Q: What does PET-OMat-S (machine-learned potential) give for SrCu2Ga3 (space group P6/mmm, No. 191)?
A: The bulk modulus is 65 GPa.

Task: estimate the PBEsol result for Zr2B (space group R3m, No. 160).
Answer: density of states within about 0.2 eV of the Fermi level 0.797 states/eV per atom, Drude plasma energy (mean over directions) 3.370 eV, Drude plasma energy (in the basal plane) 3.904 eV, Drude plasma energy (along c) 1.895 eV, resistivity times mean free path, ρλ (mean over directions) 14.53 10⁻¹⁶ Ω m² and resistivity times mean free path, ρλ (in the basal plane) 11.10 10⁻¹⁶ Ω m²

In experiments on CBrN (Pmmn) at ambient pressure, the highest zone-centre phonon is 2190 cm⁻¹ (polycrystal, 78 K, Raman).
Task: estimate the LDA result for CBrN (space group Pmmn) (at 2 GPa) (remark: without LO-TO splitting).
Answer: highest zone-center phonon 2198 cm⁻¹

Q: What does HSE12s+SOC give for Sr3InO (space group Pm-3m, No. 221) (lattice parameters set to Ba3InO values)?
A: The density of states within about 0.2 eV of the Fermi level is 0.661 states/eV per atom.

Task: estimate the PBEsol result for Be4CdZn3S8 (space group P3m1, No. 156).
Answer: hole mass (harmonic mean over directions) 0.736 m_e, shear modulus (Hill average) 39.95 GPa, Young's modulus (Hill average) 103.0 GPa, elastic constant C11 129.8 GPa and elastic constant C12 53.84 GPa

Task: estimate the HISS result for Be4ZnCdSe6 (space group P1, No. 1).
Answer: volume 19.5 Å³ per atom

Task: estimate the PET-OMat-S (machine-learned potential) result for SnSi13 (space group R3m, No. 160).
Answer: elastic constant C44 47.28 GPa, Poisson's ratio (Hill average) 0.224, Vickers hardness (empirical estimate) 8.219 GPa, longitudinal speed of sound in a polycrystal 7.546 km/s, transverse speed of sound in a polycrystal 4.499 km/s and elastic Debye temperature 534.5 K

Task: estimate the PET-OMat-S (machine-learned potential) result for Sr2TiSnO6 (space group I4/m, No. 87).
Answer: volume 13.0 Å³ per atom

Experimentally, MgO (cubic, Fm-3m) has a band gap of 7.5 eV.
Q: What does PBEsol give for MgO (space group P42/mnm, No. 136)?
A: The computed smallest direct gap is 3.398 eV.

Q: What does r²SCAN give for Ba3Mg2Cu2As4 (space group P-3m1, No. 164)?
A: The electron effective mass is 0.66 electron masses.

Task: estimate the TM result for Au3VTe4 (space group P-43m, No. 215).
Answer: volume 28.8 Å³ per atom

Task: estimate the LDA result for SrMgSn3 (space group I-4m2).
Answer: volume 27.9 Å³ per atom

Q: What does r²SCAN give for MgIn3Sc4Ni2 (space group Amm2)?
A: The mean distance from In to its 12 nearest neighbours is 3.191 Å.

Task: estimate the r²SCAN result for Ga4BAs5 (space group R3m, No. 160) (-0.5% uniaxial strain parallel to [11-20]).
Answer: computed smallest direct gap 0.202 eV

Q: What does r²SCAN give for CrCuTe4 (space group P2/m) (+3% biaxial strain in the (100) plane)?
A: The magnetic moment is 0.50 μB per atom.

Task: estimate the HSE06 result for Ta2MoWC2 (space group P3m1, No. 156).
Answer: density of states within about 0.2 eV of the Fermi level 0.329 states/eV per atom

Q: What does mBEEF give for Ba2CoAgC (space group P4/mmm) (at 6 GPa)?
A: The density of states within about 0.2 eV of the Fermi level is 0.526 states/eV per atom.

Task: estimate the r²SCAN result for Pb2Zn2S3Se (space group P3m1).
Answer: computed band gap 1.00 eV

Task: estimate the rev-vdW-DF2 result for TeSe2 (space group C2/m, No. 12).
Answer: shortest distance from Se to its first shell of neighbours 2.411 Å and longest distance from Se to its first shell of neighbours 2.411 Å

Q: What does PBEsol0 give for InMnGaF6 (space group P312) (+3% biaxial strain in the (0001) plane)?
A: The magnetic moment is 0.56 μB per atom.

Task: estimate the PBEsol result for Ba2Y2LiAg3 (space group I4mm).
Answer: volume 27.5 Å³ per atom

Q: What does MS0 give for Li2PbGeSeS3 (space group Cm)?
A: The hole mass (harmonic mean over directions) is 0.467 m_e and the energy of mixing from Li2PbGeSe4 and Li2PbGeS4 in the I-42m structure is 0.714 meV/atom.

In the lab, unstrained Sr2CuO3 (Immm) shows a volume of 14.54 Å³/atom (diffraction).
Task: estimate the PBEsol result for Sr2CuO3 (space group Immm) (-2% uniaxial strain along [001]).
Answer: volume 14.1 Å³ per atom

Task: estimate the vdW-DF-C09 result for V8Ir (space group I4/mmm).
Answer: density of states within about 0.2 eV of the Fermi level 1.103 states/eV per atom

Task: estimate the r²SCAN result for LaAu2ZnAl2 (space group P-3m1).
Answer: resistivity times mean free path, ρλ (along c) 20.31 10⁻¹⁶ Ω m²

Q: What does LDA give for V2H (space group C222, No. 21)?
A: The volume is 9.2 Å³ per atom.

Task: estimate the r²SCAN result for CaAlSi (space group I41md).
Answer: resistivity from phonons at 300 K (in the basal plane) 70.95 μΩ cm, resistivity from phonons at 300 K (along c) 78.27 μΩ cm, electron-phonon coupling constant λ 0.929 and electrons' mean free path at 300 K 2.818 nm

Task: estimate the LMBJ result for CaIn2S4 (space group Cccm, No. 66).
Answer: hole mass (harmonic mean over directions) 0.876 m_e

Experiment gives SbSBr (Pnma) at ambient pressure a density of 4.94 g/cm³ (298 K, X-ray).
Task: estimate the HSE06+D3 result for SbSBr (space group C2/m, No. 12) (at 2 gigapascals).
Answer: lattice constant a 11.73 Å, lattice constant b 3.878 Å, lattice constant c 8.308 Å, density 5.131 g/cm³, mean distance to the nearest neighbour 2.617 Å and shortest distance from S to its first shell of neighbours 2.466 Å

Task: estimate the AFQMC result for LiZnP (space group Cmc21, No. 36).
Answer: cohesive energy 2.716 eV/atom

Q: What does PET-OMAD-S (machine-learned potential) give for Ti6As (space group P-31m, No. 162)?
A: The volume is 17.9 Å³ per atom.

Task: estimate the PBEsol result for La2PtAu (space group Amm2, No. 38).
Answer: lowest optical phonon at the zone centre (negative if imaginary) 55.71 cm⁻¹, electron-phonon coupling constant λ 0.520 and electrons' mean free path at 300 K 4.784 nm